Calculated properties

When InAlO3 (R32) (biaxial ε_∥ = +1%, (0001) plane) is calculated with PBEsol, the lattice constant a is 5.240 Å, the lattice constant c is 13.48 Å, the density is 5.898 g/cm³, the mean distance to the nearest neighbour is 1.980 Å, the shortest distance from In to its first shell of neighbours is 2.088 Å and the longest distance from In to its first shell of neighbours is 2.296 Å.
When KCr3O8 (C2/m) (-2% uniaxial strain along [001]) is calculated with PBE, the mean electron effective mass is 1.12 electron masses.
When MnFe6Pt (Cmmm) (at 1.5 GPa) is calculated with PBE, the density of states within about 0.2 eV of the Fermi level is 1.007 states/eV per atom, the spin polarisation near the Fermi level is 16.49 % and the largest spin moment on one atom is 2.492 μB.
We ran MACE-MPA-0 (machine-learned potential) on tetragonal La2CoO4 (I4/mmm) and found that its lowest optical phonon at the zone centre (negative if imaginary) is 44.34 cm⁻¹.
When KTe2O6 (Fd-3m) is calculated with MACE-MPA-0 (machine-learned potential) (remark: without LO-TO splitting), the highest zone-center phonon frequency is 509 cm⁻¹.
When TiMo3CN3 (P3m1) is calculated with PET-MAD-S 1.6 (machine-learned potential), the shear modulus (Hill average) is 156.8 GPa, the Young's modulus (Hill average) is 391.0 GPa, the elastic constant C11 is 429.9 GPa, the elastic constant C12 is 157.9 GPa, the elastic constant C13 is 155.8 GPa and the elastic constant C33 is 523.0 GPa.
We ran PBEsol on WTiO4 (Cmmm) (biaxial ε_∥ = +1%, (010) plane) and found that its volume is 10.9 Å³ per atom.
We ran PBEsol on MnPd (C2/m) (at 3 GPa) and found that its net magnetic moment is 0.00 μB per atom.
We ran PBEsol on an atomically thin sheet of BiSb3Se6 and found that its lattice constant a is 4.025 Å, its lattice constant b is 6.982 Å, its mean distance to the nearest neighbour is 2.805 Å, its height between the outermost atoms is 6.900 Å, its shortest distance from Sb to its first shell of neighbours is 2.721 Å and its longest distance from Sb to its first shell of neighbours is 3.044 Å.
We ran revTPSS on WNbCo6 (P4/mmm) and found that its density of states within about 0.2 eV of the Fermi level is 0.903 states/eV per atom.
When Sr2LaIrO6 (R-3) (at the lattice parameters of Ba2LaIrO6) is calculated with PBE, the density of states within about 0.2 eV of the Fermi level is 0.398 states/eV per atom, the spin polarisation near the Fermi level is -93.97 % and the largest spin moment on one atom is 1.158 μB.
We ran PBE0 on Ca3AsSb (Pm-3m) (+2.4% axial strain along [110] at fixed cross-section) and found that its calculated smallest direct gap is 1.518 eV.
When Ni4SiGe3 (Pm) (uniaxial [001] strain of +2%) is calculated with optB88-vdW, the density of states within about 0.2 eV of the Fermi level is 0.315 states/eV per atom.
We ran PET-OMAD-S (machine-learned potential) on Ni2Ge (P63/mmc) (at 5 GPa) and found that its volume is 11.1 Å³ per atom.
When rutile WO2 (P42/mnm) is calculated with PBE, the volume is 11.3 Å³ per atom. In experiments on WO2 (P21/c), the volume is 11.09 Å³/atom (diffraction).
When Rb2SbNbO6 (Fm-3m) is calculated with PBEsol, the static dielectric constant is 24.8.
When Ta2W3CrC6 (Cm) is calculated with PBE (remark: doubtful), the density of states within about 0.4 eV of the Fermi level is 0.450 states/eV per atom.
We ran PBE on V3Pd12Cu8P6 (Fm-3m) and found that its volume is 14.5 Å³ per atom.
When an atomically thin sheet of WSeTe is calculated with PBEsol (remark: doubtful), the ionization potential is 5.33 eV.
We ran PBEsol on orthorhombic tridymite (SiO2) (C2221) (biaxial ε_∥ = -1%, (001) plane) and found that its longest distance from O to its first shell of neighbours is 1.622 Å and its strain normal to the (001) plane is 0.052 %.
When CsRbGe2Br6 (P4/mmm) is calculated with PBE, the formation energy is -1.18 eV per atom.
When Hf3GeSi2N8 (Pm) is calculated with PBEsol, the density is 6.725 g/cm³, the mean distance to the nearest neighbour is 1.848 Å, the lattice constant a is 8.254 Å, the lattice constant b is 3.174 Å, the lattice constant c is 8.350 Å and the β of the conventional cell is 118.8 °.
When MoSeTe (P63mc) is calculated with LDA, the calculated smallest direct gap is 1.336 eV.
When HgBe3S2Se2 (Pmm2) (+1% biaxial strain in the (010) plane) is calculated with PET-OMAD-S (machine-learned potential), the energy relative to the unstrained cell is 1.735 meV/atom and the mean in-plane stress, positive in tension is 1.526 GPa.
We ran vdW-DF-cx on ScVBr6 (P-31m) (at the lattice parameters of ScVCl6) and found that its net magnetic moment is 0.25 μB per atom.
We ran SevenNet-l3i5 (machine-learned potential) on TiMoN (I41md) (under biaxial strain of +1.6% in the (001) plane, other dimensions fixed) and found that its energy relative to the unstrained cell is 10.59 meV/atom and its mean in-plane stress, positive in tension is 8.230 GPa.
When an atomically thin sheet of FePS4 is calculated with PBE, the calculated band gap is 0.35 eV.
We ran PBEsol on CaHfAs2 (R-3m) (under biaxial strain of +1% in the (0001) plane, other dimensions fixed) and found that its mean distance to the nearest neighbour is 2.774 Å, its shortest distance from Ca to its first shell of neighbours is 2.929 Å and its longest distance from Ca to its first shell of neighbours is 2.929 Å.
When SrTiO3 (Amm2) is calculated with PBE, the volume is 12.3 Å³ per atom. Experiment gives SrTiO3 (Pm-3m) a volume of 11.85 Å³/atom (diffraction).
We ran PET-OMat-S (machine-learned potential) on MnNi2Al (Fm-3m) and found that its formation energy is -0.42 eV per atom. As measured, MnNi2Al (alloy, Pm-3m) has a formation enthalpy of -128 kJ/mol (high-temperature direct reaction calorimetry).
We ran r2SCAN on Ga5P4As (Cm) and found that its formation energy is -0.50 eV per atom.
When perovskite KTaO3 is calculated with HSE06@PBE, the calculated band gap is 3.95 eV. As measured, it has a band gap of 3.5 eV (perovskite, approximate).